{"formula": "Y3Cu4W8SbO32", "sg": "C2", "case": "no spin", "xc": "HSE06 hybrid DFT", "formation energy per atom [eV atom⁻¹]": -2.14}
{"formula": "NaTa₃N₅", "sg": "Cmcm", "lab value": "volume 11.69 Å³/atom (diffraction)", "xc": "r2SCAN meta-GGA", "cell volume per atom [Å3/atom]": 11.8}
{"formula": "BaMg₂O₃", "sg": "Immm", "xc": "HSE06 hybrid DFT", "minimum direct CB1–CB2 splitting near the CBM (HSE06, up to 5 eV) [eV]": 2.16}
{"formula": "ErCoGa", "sg": "Pnma", "xc": "r2SCAN+rVV10", "crystallographic density Dx [g/cc]": 9.50, "decomposition energy ΔEd (compound minus competing phases) [meV/atom]": 11, "N(EF) [per eV per atom]": 0.62}
{"formula": "NaAu₄In₂(103)", "sg": "I4/mmm", "xc": "r2SCAN meta-GGA", "work function Φ [eV]": 4.08}
{"formula": "CdHf(BO₃)₂", "sg": "R-3", "xc": "r2SCAN meta-GGA", "elastic shear modulus [GPa]": 62, "tensile modulus [GPa]": 164}
{"formula": "trirutile NiSb₂O₆", "lab value": "NiSb2O6 (tetragonal trirutile, P42/mnm): band gap 3.2 eV (powder, nanostructure, UV-vis absorption)", "xc": "r2SCAN+U", "theoretical energy band gap [eV]": 1.94}
{"formula": "Ba2ZnGe2O7", "sg": "P-421m", "xc": "HSE06 hybrid DFT", "theoretical energy band gap [eV]": 5.06}
{"formula": "Y₄GeSe₃(100)", "sg": "I4/mmm", "xc": "r2SCAN meta-GGA", "work function Φ [eV]": 2.77}
{"formula": "Ba₂HfO₄", "sg": "I4/mmm", "xc": "DD-r2SCANH with spin-orbit coupling", "DD-r2SCANH minimum direct gap minus fundamental gap [eV]": 0.14}
{"formula": "ZnTiNb₂O₈", "sg": "C2/c", "xc": "r2SCAN meta-GGA", "magnetic moment per atom [Bohr magnetons per atom]": 0.00}
{"formula": "Y3Pd(PO4)4", "sg": "P1", "xc": "HSE06 hybrid DFT", "theoretical Eg (direct) [eV]": 2.63}
{"formula": "Zn₃BeO₄", "sg": "I-42m", "xc": "r2SCAN meta-GGA", "theoretical energy band gap [eV]": 2.14}
{"formula": "V₂CrRe", "sg": "Fm-3m", "xc": "r2SCAN meta-GGA", "formation energy per atom [eV atom⁻¹]": -0.25}
{"formula": "Ca₂MnF₆", "sg": "P4₂/mnm", "xc": "r2SCAN+U", "formation energy per atom [eV atom⁻¹]": -3.76}
{"formula": "LuYO₃", "sg": "P6₃cm", "xc": "r2SCAN meta-GGA", "elastic shear modulus [GPa]": 67, "tensile modulus [GPa]": 175}